Simulation summary

At the r²SCAN level, monoclinic Au$_{13}$Al$_5$ (No. 12) shows a DOS at E$_F$ with SOC of 0.27 per eV per atom.

At the r²SCAN+rVV10 shifted to the HSE06 gap level, monoclinic C$_5$H$_2$F$_4$N$_2$ (No. 14) shows a refractive index n for 589 nm light polarised at 33° to the c axis of 1.42, a principal refractive index at 589 nm (25° from a) of 1.81 and a refractive index along the b axis at 589 nm of 1.96.

At the r²SCAN+rVV10 level, Cs3Hg2CdCl9 (P-3m1) shows an occupation n_3p per Cl atom of 5.7 and an occupied Cl 3p band centre relative to the VBM of -1.77 eV.

At the r²SCAN level, rhombohedral Mg$_2$Au$_4$ZnSn (No. 166) shows an optical dielectric constant (real part, 633 nm) of -24 and an imaginary part of the relative permittivity at 633 nm of 25.

According to r²SCAN, hexagonal SrIr$_2$Al$_9$ (No. 191) has a V$_{zz}$ at the Sr nucleus of -1.87 ×10²¹ V/m², a (V$_{xx}$ − V$_{yy}$)/V$_{zz}$ at the Sr site of 0.00, a size of the Sr NMR quadrupolar coupling C$_Q$ of 13.8 MHz and a Sr NQR frequency ν$_{NQR}$ (highest line) of 2.30 MHz.

According to r²SCAN, orthorhombic perovskite lanthanum yttriate has a mean atoms-in-molecules (AIM) charge on La of 2.10 e, a mean atoms-in-molecules (AIM) charge on Y of 2.20 e and a mean atoms-in-molecules (AIM) charge on O of -1.43 e.

According to r²SCAN, CaYRh2Zn (Imm2) has a spectral extent of optical hyperbolicity of 0.00 eV and an average interband contribution to Im(ε) in the 800–2500 nm range of 27.

According to r²SCAN+rVV10, tetragonal Ca$_4$LaTe$_5$ (No. 139) has a ratio of absorption cross-section to particle volume for a small sphere suspended in water at wavelengths of 400 to 700 nm of 2.3 μm²/μm³ and a ratio of absorption cross-section to particle volume for a small sphere suspended in water at wavelengths of 700 to 1350 nm of 5.5 μm²/μm³.

At the r²SCAN+U+rVV10 level, Hg3MnS2F6 (P-3m1) shows a mean atomic volume of 17.7 Å^3/atom.

According to r²SCAN+U, AlVF6 (R-3) has a mean Al Bader volume of 3.0 Å^3, a mean V Bader volume of 7.7 Å^3 and a mean F Bader volume of 13.7 Å^3.

At the r²SCAN+rVV10 level, orthorhombic La$_2$RuC (No. 71) shows a Drude plasma frequency of 3.48 eV, an rms electron group velocity at E$_F$ of 4.01 ×10⁵ m/s, an interconnect figure of merit ρλ of 19.3 ×10⁻¹⁶ Ω m², a minimum plasma frequency of 2.23 eV, a largest principal plasma frequency of 5.06 eV and a ρλ along the most favorable axis of 10.8 ×10⁻¹⁶ Ω m².

According to r²SCAN, orthorhombic Ba$_3$Al$_2$SnGe (No. 44) has a DOS at E$_F$ with SOC of 0.36 per eV per atom.

At the r²SCAN level, trigonal Hf$_3$V$_8$Sn (No. 156) shows an occupation n_5p per Sn atom of 3.2 and a centroid of the occupied Sn 5p PDOS (E$_F$ = 0) of -3.53 eV.

According to r²SCAN+rVV10, AgSbTe2 (R-3m) has a V$_{zz}$ at the Te nucleus of 1.09 ×10²¹ V/m² and a (V$_{xx}$ − V$_{yy}$)/V$_{zz}$ at the Te site of 0.00.

At the r²SCAN+rVV10 level, orthorhombic BaAu$_2$InS$_4$ (No. 23) shows a mean atomic volume of 24.1 Å^3/atom.

At the r²SCAN+rVV10 level, orthorhombic TaPtTe$_5$ (No. 63) shows an imaginary dielectric function ε$_2$ (interband only) at 0.5 eV of 29, an imaginary dielectric function ε$_2$ (interband only) at 0.75 eV of 24, an imaginary dielectric function ε$_2$ (interband only) at 1 eV of 21, an imaginary dielectric function ε$_2$ (interband only) at 1.25 eV of 22, an imaginary dielectric function ε$_2$ (interband only) at 1.5 eV of 15 and an imaginary dielectric function ε$_2$ (interband only) at 2 eV of 12.

According to r²SCAN, tetragonal CuZn$_2$InSe$_4$ (No. 121) has a bulk-to-shear modulus ratio of 2.38, a longitudinal elastic wave velocity (v$_l$) of 4.24 km/s, a transverse elastic wave velocity v$_t$ of 2.20 km/s, an average elastic wave velocity v$_m$ of 2.46 km/s, a T$_{Debye}$ of 256 K and a lower limit of lattice thermal conductivity of 0.58 W/m·K. As measured, CuZn2InSe4 (sphalerite, cation-disordered, F-43m) has a Debye temperature of 259 K (ceramic, calorimetric, heat capacity).

At the r²SCAN level, tetragonal NbRh$_4$Al$_5$ (No. 123) shows a mean atomic volume of 13.9 Å^3/atom.

According to r²SCAN, tetragonal Ti$_5$NbNi$_4$ (No. 123) has a V$_{zz}$ at the Nb nucleus of -1.31 ×10²¹ V/m², a (V$_{xx}$ − V$_{yy}$)/V$_{zz}$ at the Nb site of 0.00, a size of the Nb NMR quadrupolar coupling C$_Q$ of 10.2 MHz and a Nb NQR frequency ν$_{NQR}$ (highest line) of 1.69 MHz.

At the r²SCAN shifted to the HSE06 gap level, RhGeSe (P21) shows a computed excess of the optical onset over the energy gap of 0.32 eV, a direct optical absorption onset E$_{onset}$ at 10 μm⁻¹ of 1.12 eV, an absorption coefficient at 589 nm from direct transitions of 34 per μm and a maximum theoretical PV efficiency for a 0.5-micrometer-thick absorber (direct absorption only) of 17.8 %.

According to r²SCAN+rVV10, monoclinic Cs$_2$LaTbS$_4$ (No. 10) has a DOS effective mass m$_d$* of the conduction band of 1.1 m_e, an effective density of states for electrons at T = 300 K of 2.8e+19 cm^-3, an energy offset of the second conduction band from the first of 0.00 eV, a m$_h$ of 1.3 m_e, a DOS effective mass m*$_{DOS}$ (holes) of 1.9 m_e and an effective density of states in the valence band at 300 K of 6.5e+19 cm^-3.

According to r²SCAN+rVV10, monoclinic Tl$_4$O$_3$ (No. 11) has a bulk-to-shear modulus ratio of 1.91, a longitudinal elastic wave velocity (v$_l$) of 2.27 km/s, a transverse elastic wave velocity v$_t$ of 1.26 km/s, an average elastic wave velocity v$_m$ of 1.40 km/s, a T$_{Debye}$ of 156 K and a lower limit of lattice thermal conductivity of 0.37 W/m·K.

At the r²SCAN level, monoclinic Pt$_8$Al$_2$Si (No. 12) shows a DOS at E$_F$ with SOC of 0.37 per eV per atom and an E$_{coh}$ (SOC) of 5.46 eV atom⁻¹.

According to r²SCAN, hexagonal MoNiCu (No. 187) (remark: metallic, and in good metals electrons carry most of the heat) has a bulk-to-shear modulus ratio of 2.27, a longitudinal elastic wave velocity (v$_l$) of 6.17 km/s, a transverse elastic wave velocity v$_t$ of 3.25 km/s, an average elastic wave velocity v$_m$ of 3.64 km/s, a T$_{Debye}$ of 469 K and a lower limit of lattice thermal conductivity of 1.3 W/m·K.